Calculated properties

| Formula | Symmetry | Case | Method | Result | expt. |
|---|---|---|---|---|---|
| C4Cl4S3 | P-1 | +1.5% (001) biaxial strain | HSE06+D3 | calculated direct gap E_g,dir 3.349 eV; strain energy 0.211 meV atom⁻¹; direction-averaged in-plane stress σ_ip (positive for tension) 0.190 GPa | - |
| C2H6N10S2 | P-1 | +0.5% biaxial strain in the (001) plane | HSE06+D3 | calculated direct gap E_g,dir 3.475 eV; strain energy 0.002 meV atom⁻¹; direction-averaged in-plane stress σ_ip (positive for tension) 0.246 GPa | - |
| K2CuCl3 | I4/mmm | - | r2SCAN | calculated direct gap E_g,dir 2.419 eV | - |
| Ba4CuAuAs2 | P4/mmm | - | rSCAN | calculated direct gap E_g,dir 0.907 eV | - |
| Ba2LaSbO6 | R-3 | -1% biaxial strain in the (0001) plane | HSE06@PBE | calculated direct gap E_g,dir 6.035 eV | - |
| Cs2PdF6 | Fm-3m | - | DD-PBE0 | calculated direct gap E_g,dir 7.910 eV | - |
| CaHgPH | R-3m | - | HSE12 | calculated direct gap E_g,dir 1.705 eV; hole effective mass m_h* harmonically averaged over directions 0.170 m_e | - |
| AgC2N3 | Pnma | - | HSE12s | calculated direct gap E_g,dir 5.270 eV | - |
| LiAgC2 | P-6m2 | - | r2SCAN | calculated direct gap E_g,dir 2.453 eV | - |
| C9H6AuClN3PS3 | P-1 | - | HSE06+D3 | calculated direct gap E_g,dir 4.222 eV; hole effective mass m_h* harmonically averaged over directions 2.835 m_e | - |
| CsRbAgBi | Ama2 | - | vdW-DF3-opt2 | calculated direct gap E_g,dir 0.659 eV | - |
| C2H4FNS | P-1 | under an applied pressure of 2 GPa | CAM-B3LYP | calculated direct gap E_g,dir 7.282 eV | - |
| NiAs-type MgTe | P63/mmc | uniaxial [11-20] strain of +1% | PBEsol | calculated direct gap E_g,dir 1.881 eV | unstrained MgTe (F-43m): band gap 3.5 eV (quoted in the Experimental column of Table 1) |
| Cs2InBiBr6 | Fm-3m | - | HSE06 | calculated direct gap E_g,dir 1.351 eV; hole effective mass m_h* harmonically averaged over directions 0.111 m_e | - |
| pyrite-type PbO2 | Pa-3 | - | revM06 | calculated direct gap E_g,dir 1.798 eV | - |
| lime (CaO) | - | - | HSE12 | calculated direct gap E_g,dir 6.257 eV; hole effective mass m_h* harmonically averaged over directions 0.840 m_e | smallest direct gap 6.88 eV (NaCl structure, 2 K, at X) |